First-principles data

At the HISS level, inverse spinel magnesium ferrite [No. 74] (geometry optimized at the r²SCAN+U level) shows a calculated band gap of 3.7 eV.
According to r2SCAN+D3, europium(III) tungstate (Eu₂W₃O₁₂) [No. 15] has a lattice constant a of 7.643 Å, a lattice constant b of 11.344 Å, a lattice constant c of 11.457 Å and a cell angle β of 109.31 degrees.
At the r2SCAN+D4 level, YBCO-124 (Ba2YCu4O8) shows a spin moment of Cu of 0.47 μB.
In experiments on MnS (Fm-3m), the ordered moment is 5 μB (α, for Mn, 4.2 K). According to r2SCAN meta-GGA, α-MnS [Fm-3m] has a spin moment of Mn of 4.30 μB.
At the B3LYP level, tetragonal Pb₂CsBr₅ shows a volume of 40 Å³ per atom.
At the r2SCAN meta-GGA level, 6H-ZnBa₃Sb₂O₉ (geometry optimized at the r²SCAN-D4 level) (remark: of the electrons alone, at long wavelengths) shows a refractive index of 1.99 and a birefringence of 0.0313.
As measured, Sn3Zr5 (P63/mcm) has a = 8.46, c = 5.78 Å (D8_8 type, single crystal, X-ray diffraction). According to r2SCAN meta-GGA, Sn₃Zr₅ [No. 193] has a lattice constant a of 8.521 Å and a lattice constant c of 5.795 Å.
According to PBE0, spinel CdFe2O4 [Fd-3m] (remark: in its own antiferromagnetic order) has a magnetic moment of 0.0 μB per atom.
At the r2SCANh level, DyVO4 [I41/amd] shows a formation energy of -3.3 eV per atom.
Experiment gives SrO (Fm-3m) a formation enthalpy of -592 kJ/mol, or -3.068 eV/atom (NaCl type, 298 K). At the revTPSS level, B1 strontium oxide shows a formation energy of -2.8 eV per atom.
Experimentally, ZrSiO4 (I41/amd) has a shear modulus of 108.92 GPa (zircon, single crystal, 298 K, Hill average from single-crystal elastic constants, ultrasonic pulse), a Young's modulus of 210 GPa (zircon, ceramic, sintered, 5-15% porosity), a Poisson's ratio of 0.25 (zircon, 298 K), a C11 of 424.3 GPa (zircon, single crystal, 298 K, nonmetamict), a C12 of 70.3 GPa (zircon, single crystal, nonmetamict) and a C13 of 149.5 GPa (zircon, single crystal, nonmetamict). At the HSE06 hybrid DFT level, zircon (ZrSiO₄) shows an isotropic shear modulus of 107 GPa, an isotropic Young's modulus of 278 GPa, an isotropic Poisson's ratio of 0.296, an elastic constant C11 of 416 GPa, an elastic constant C12 of 66.3 GPa and an elastic constant C13 of 156 GPa.
Experimentally, Ga2Se3 (Cc) has a volume of 24.56 Å³/atom (diffraction). At the BLYP level, β-Ga2Se3 [Cc] shows a volume of 28 Å³ per atom.